{"formula": "Hf3Rh2CuGaAl2", "sg": "Cm", "case": "Zn atom occupying an Al lattice site (ZnAl), 1 of 6 replaced", "xc": "PET-MAD-S 1.6 (machine-learned potential)", "energy of substitution [eV]": 0.51}
{"formula": "copper niobium oxide CuNbO3", "sg": "P-1", "case": "(010) surface plane, 13.5 Å thin film", "xc": "r²SCAN+D3(BJ)-ATM", "conduction band minimum below the vacuum level [eV]": 4.11}
{"formula": "Ga4Al4NP7", "sg": "Cm", "case": "neutral P vacancy (site 3 of 7), 32-atom cell, from the pure elements", "xc": "DFT-PBEsol", "energy of formation [eV]": 2.85}
{"formula": "half-Heusler ScNiSb (110) surface", "sg": "F-43m", "case": "6.4 Å thin film", "xc": "DFT-PBEsol", "theoretical energy band gap [eV]": 0.00, "expt.": "bulk ScNiSb (F-43m): band gap = 0.38 eV (Arrhenius fit of resistivity)"}
{"formula": "Pb2Sn8Se5Te5", "sg": "P1", "case": "neutral Pb-site vacancy (VPb) (next to 5 Se and 1 Te), 40-atom cell, μ_i = μ_i(pure element)", "xc": "SevenNet-l3i5 (machine-learned potential)", "energy of formation [eV]": 0.77}
{"formula": "BaPd2InAl", "sg": "P4/nmm", "case": "(100) surface, 6.8 Å film", "xc": "DFT-PBEsol", "theoretical energy band gap [eV]": 0.00}
{"formula": "barium strontium magnesium silicide Ba4SrMg3Si4", "sg": "Pm", "xc": "DFT-r2SCAN", "ΔE_f [eV per atom]": -0.41}
{"formula": "Nb-V compound NbV2", "sg": "Fd-3m", "case": "neutral H interstitial (H(i)), 24-atom simulation cell", "xc": "vdW-DF-cx", "DOS within ~0.4 eV of E_F [states/eV per atom]": 1.199}
{"formula": "Hf2PtSe4Te2", "sg": "Cm", "xc": "HSE06+D3", "theoretical minimum direct band gap [eV]": 0.896}
{"formula": "magnesium copper tin telluride MgCu2SnTe4", "sg": "I-42m", "case": "In atom occupying a Sn lattice site (InSn), 1 of 4 replaced", "xc": "DFT-r2SCAN", "energy of substitution [eV]": -0.47}
{"formula": "lithium tantalum bismuth oxide Li6TaBiO8", "sg": "Fmm2", "xc": "SCAN", "remark": "doubtful: it includes the strain energy of another functional's geometry", "ΔE_f [eV per atom]": -2.20}
{"formula": "Ba2ZnPAs", "sg": "P21/m", "xc": "DFT-r2SCAN", "atomic volume [Å³ per atom]": 31.6}
{"formula": "Ba-Mg-Ag compound BaMgAg", "sg": "I4/mmm", "xc": "r²SCAN+SOC", "atomic volume [Å³ per atom]": 31.7}
{"formula": "KMnSb", "sg": "P4/nmm", "xc": "PBEsol+DMFT", "remark": "not the ground state", "largest screened d-shell local moment in the paramagnetic phase [μ_B]": 3.833, "largest equal-time local magnetic moment of any d shell [μ_B]": 3.928}
{"formula": "HfZr2NbN4", "sg": "P4/mmm", "xc": "PET-OMat-S (machine-learned potential)", "C44 [GPa]": 86.81, "ν_H": 0.286, "isotropic aggregate V_P [km/s]": 6.833, "v_t (polycrystal) [km/s]": 3.744, "elastic Debye temperature θ_D [K]": 546.3}
{"formula": "La2Mn2O3Se2 (100) surface", "sg": "I4/mmm", "case": "6.0 Å thin film", "xc": "WC", "remark": "not the ground state", "vacuum work function [eV]": 2.81}